| crystal | symmetry | system | functional | theoretical energy gap [eV] | experimental value |
|---|---|---|---|---|---|
| Ga₂TeSe | P-6m2 | (0001) in-plane biaxial strain of -2% | HSE06@PBE | 1.2 | GaTe0.5Se0.5 (alloy, monoclinic, C2/m): band gap = 1.8 eV (nanostructure, photoluminescence) |